DFT results

Within HISS, C substituting for B (3-fold site) in tantalum manganese boride TaMn2B4 (No. 71) (1/20 substitution) is found to have a N(E) within ~0.4 eV of EF of 0.193 states/eV per atom, a spin polarisation in the vicinity of the Fermi level of 4.32 %, a total spin magnetic moment of the cell of 29.07 μB and a maximum spin magnetic moment on a single atom of 3.203 μB.

Within B3LYP, LaScH2I4 (No. 12) (remark: doubtful: it includes the strain energy of another functional's geometry) is found to have a LaHI2–ScHI2 mixing energy (P63/mmc endmembers as reference) of 30.25 meV atom⁻¹.

CaPt3Si (I4mm) was studied in SevenNet-l3i5 (machine-learned potential), where its volume per atom equals 18 Å³ per atom.

Within r²SCAN, Ir substituting for Co (14-fold site) in Hf2ZrCo3 intermetallic (No. 123) (1/12 substitution) is found to have a substitution energy E_sub of -1.4 eV.

Within r²SCAN, Nb2CN(11-20) surface (No. 156) (6.2 Å thick layer) is found to have a N(E) within ~0.2 eV of EF of 0.494 states/eV per atom.

Within rVV10, a two-dimensional crystal of calcium manganese chloride CaMnCl6 (No. 5) (N = 2 layers) is found to have a valence band maximum below the vacuum level of 7.8 eV.

Cd4Hg2S5Te (No. 21) was studied in DD-r²SCANH, where its calculated largest eigenvalue gap in the neighborhood of the Fermi level equals 1.480 eV and its calculated E_LUMO − E_HOMO equals 1.480 eV.

Within HSE, the zirconium titanium germanide Zr2TiGe2 (No. 127) is found to have a N(E) within ~0.4 eV of EF of 0.641 states/eV per atom.

A neutral Te-on-Se antisite (site 2 of 2) in a sheet of Mo4S5Se2Te (36-atom cell) was studied in HSE (remark: doubtful), where its electron affinity χ equals 3.6 eV.

The (110) surface of Ru2Rh2NiAl5 (P4mm) (8.4 Å film) was studied in r²SCAN, where its N(E) within ~0.2 eV of EF equals 0.444 states/eV per atom.

Within HSE, Sr substituting for Ba (4-fold site) in palmierite-type Ba3Nb2O8 (No. 166) (1/6 substitution) is found to have a substitution energy E_sub of 0.2 eV.

When Cs2Sb (Pnma) is measured, the volume is 46.27 Å³/atom (diffraction). the cesium antimonide Cs2Sb (No. 62) was studied in GGA-PBEsol, where its volume per atom equals 46 Å³ per atom.

Ca2AsH(100) surface (No. 129) (8.7 Å thick layer) was studied in N12, where its valence band maximum below the vacuum level equals 2.6 eV.

Within HISS, VFe2Zn3 intermetallic (No. 123) (remark: doubtful: the cell isn't fully relaxed) is found to have a net magnetization of 1.2 μB per atom.

RaAgSF(100) surface (No. 129) (8.6 Å thick layer) was studied in GGA-PBEsol, where its E_surf equals 0.5 J m⁻².

Within HSE, a (100)-oriented surface of sodium cobalt oxide Na3CoO2 (No. 136) (4.6 Å thick layer) is found to have a nearest-neighbor distance averaged over all atoms of 2.009 angstrom, a height difference between the highest and lowest nuclei in the film of 4.160 angstrom and a shortest interatomic distance d_min of 1.730 angstrom.

As measured, NiTa2O6 (P42/mnm) has an ordered moment of 1.93 μB (for Ni, at 2 K, by neutron diffraction, on a powder). nickel tantalate (NiTa2O6) (No. 136) was studied in DSH, where its calculated largest eigenvalue gap in the neighborhood of the Fermi level equals 5.003 eV, its calculated E_LUMO − E_HOMO equals 5.003 eV and its maximum spin magnetic moment on a single atom equals 1.847 μB.

the barium zirconium tin oxide Ba2ZrSnO6 (No. 225) was studied in GGA-PBEsol, where its volume per atom equals 14 Å³ per atom.

Within r²SCAN+D3(BJ), Se substituting for P in NiAs-type aluminum phosphide (1/18 substitution) (remark: doubtful) is found to have a N(E) within ~0.4 eV of EF of 0.059 states/eV per atom.

Within HISS, EuGa4 intermetallic (No. 139) is found to have a calculated bandgap energy of 0.0 eV.

AgHg2InSe2S2 (No. 42) was studied in SCAN (remark: doubtful: it includes the strain energy of another functional's geometry), where its ΔEf equals -0.3 eV/atom.

Hg substituting for Zn in ScHfZnIn intermetallic (No. 99) (1/8 substitution) was studied in GGA-PBEsol, where its N(E) within ~0.4 eV of EF equals 0.773 states/eV per atom.

Neutral Ru on the Mg site in magnesium ruthenium oxide MgRuO4 (No. 30) (supercell of 24 atoms) was studied in LDA, where its N(E) within ~0.4 eV of EF equals 0.644 states/eV per atom.

Within HSE, a neutral O vacancy (site 4 of 6) in Sc3ZrO6 (P21/m) (40-atom cell) (remark: doubtful: the k-points may have missed a band edge, or a crossing of bands) is found to have a N(E) within ~0.4 eV of EF of 0.047 states/eV per atom.